Calculated properties

rigid-ion Morse (force field) predicts that titanium orthosilicate (space group P2, no. 3) has a volume per atom of 15.5 Å^3/atom.
GGA-PBEsol gives TaNbGe4 (space group P2) a volume per atom of 15.8 Å^3/atom.
GGA-PBEsol gives Pb<sub>3</sub>S<sub>2</sub>Se (space group I4/mmm, no. 139) a volume per atom of 26.6 Å^3/atom.
PBE+D3 predicts that Zn2As3I (space group C2/c) (-1.5% uniaxial strain along [010]) has a volume per atom of 23.6 Å^3/atom.
GGA-PBE gives germanium nitride (space group I-43d, no. 220) a volume per atom of 11.7 Å^3/atom.
SevenNet-0 (machine-learned potential) gives As<sub>5</sub>LaY<sub>4</sub> (space group R-3m, no. 166) a volume per atom of 25.8 Å^3/atom.
GGA-PBE gives CrFeO3 (space group R3c) (+2% biaxial strain in the (0001) plane) a volume per atom of 10.1 Å^3/atom.
PBE+D3(BJ) gives Mo<sub>2</sub>NbReS<sub>8</sub> (space group P-6m2, no. 187) (-0.75% (0001) biaxial strain) a volume per atom of 17.3 Å^3/atom.
GGA-PBEsol predicts that O<sub>6</sub>PbSrTi<sub>2</sub> (space group I-42m, no. 121) (-0.5% (001) biaxial strain) has a volume per atom of 11.9 Å^3/atom.
r²SCAN gives Mg<sub>7</sub>S<sub>6</sub>Se (space group Imm2, no. 44) a volume per atom of 23.1 Å^3/atom.
GGA-PBE gives Se<sub>4</sub>VW (space group P2<sub>1</sub>/c, no. 14) (NSP calculation) a volume per atom of 19.8 Å^3/atom.
EAM (force field) predicts that NiFe (space group Pm-3m) (at 7.5 GPa) has a volume per atom of 11.0 Å^3/atom. Measurements on NiFe (P4/mmm) at ambient pressure find a volume of 11.49 Å³/atom (diffraction).
GGA-PBEsol predicts that AsTe (space group Fm-3m, no. 225) (-1% (111) biaxial strain) has a volume per atom of 24.7 Å^3/atom.
PET-MAD-S 1.6 (machine-learned potential) predicts that Ba<sub>3</sub>Se<sub>6</sub>W (space group Fm-3m, no. 225) has a volume per atom of 32.8 Å^3/atom.
PET-OMat-S (machine-learned potential) gives PtNi4 (space group R-3m) (+2% biaxial strain in the (0001) plane) a volume per atom of 12.4 Å^3/atom.
r²SCAN gives NbRu<sub>4</sub>Ti<sub>2</sub>W (space group Pmmm, no. 47) a volume per atom of 14.8 Å^3/atom.
MACE-MPA-0 (machine-learned potential) gives ordered W<sub>0.75</sub>Mo<sub>0.25</sub>Si<sub>2</sub> (space group C2/m, no. 12) (+3% (001) biaxial strain) a volume per atom of 14.1 Å^3/atom.
PET-OMAD-S (machine-learned potential) predicts that In2BN3 (space group P3m1) has a volume per atom of 12.3 Å^3/atom.
GGA-PBE gives ordered Ta<sub>0.5</sub>Nb<sub>1.5</sub>AsBi (space group Pmm2, no. 25) a volume per atom of 20.9 Å^3/atom.
r²SCAN gives hafnium silicate (space group P2, no. 3) (uniaxial strain ∥ [010]: -2.25%) a volume per atom of 18.4 Å^3/atom. When unstrained HfSiO4 (I41/amd) is measured, the volume is 10.73 Å³/atom (diffraction).
r²SCAN predicts that HfN<sub>6</sub>W<sub>5</sub> (space group P-6m2, no. 187) has a volume per atom of 10.4 Å^3/atom.
GGA-PBEsol gives CoAu4 (space group P-1) a volume per atom of 15.9 Å^3/atom.
PBE+D3(BJ) gives SnSe2 (space group Ibam) (+1% uniaxial strain along [100]) a volume per atom of 31.6 Å^3/atom. As measured, unstrained SnSe2 (P-3m1) has a volume of 25.73 Å³/atom (diffraction).
PET-OMat-S+D3(BJ) (machine-learned potential) predicts that O<sub>2</sub>P<sub>2</sub>Pb<sub>2</sub>Zn<sub>3</sub> (space group I4/mmm, no. 139) (uniaxial strain ∥ [100]: -2.4%) has a volume per atom of 16.4 Å^3/atom.
SevenNet-l3i5 (machine-learned potential) predicts that Co<sub>4</sub>Fe<sub>9</sub>Mn<sub>3</sub> (space group Pmmm, no. 47) (uniaxial strain ∥ [001]: -0.75%) has a volume per atom of 11.3 Å^3/atom.
PBE+D3(BJ) gives hafnium oxysulfide (space group P-4m2, no. 115) a volume per atom of 19.2 Å^3/atom.
r²SCAN predicts that AgInS2 (space group Pmn21) has a volume per atom of 24.9 Å^3/atom. Experiment gives AgInS2 (R-3m) a volume of 19.76 Å³/atom (diffraction).
GGA-PBE predicts that In3AsSb2 (space group P3m1) has a volume per atom of 34.7 Å^3/atom.
GGA-PBE predicts that C<sub>5</sub>Ta<sub>2</sub>V<sub>2</sub>W (space group R-3m, no. 166) has a volume per atom of 10.2 Å^3/atom.
r²SCAN+D3(BJ) predicts that ordered In<sub>0.25</sub>Ga<sub>0.25</sub>Al<sub>0.5</sub>N (space group P-42m, no. 111) (+0.5% (001) biaxial strain) has a volume per atom of 11.8 Å^3/atom.
PBE+D3(BJ) predicts that S<sub>3</sub>SeSnV (space group P3m1, no. 156) (uniaxial strain ∥ [1-100]: -1.2%) has a volume per atom of 20.5 Å^3/atom.
PET-OMat-S (machine-learned potential) predicts that tetragonal lead titanate (uniaxial strain ∥ [110]: +1.6%) (remark: doubtful: it relaxed to a cell whose proportions differ from the given one's by over 8%) has a volume per atom of 14.0 Å^3/atom. In the lab, unstrained PbTiO3 (P4mm) shows a volume of 12.67 Å³/atom (158 K, diffraction).